DFT results

Ta₂O₅ (#12); PBEsol (remark: doubtful: a label or description may not fit the structure that was computed); cell volume per atom: 17.9 Å³ per atom [observed: Ta2O5 (Pmmm): volume 12.73 Å³/atom (diffraction)]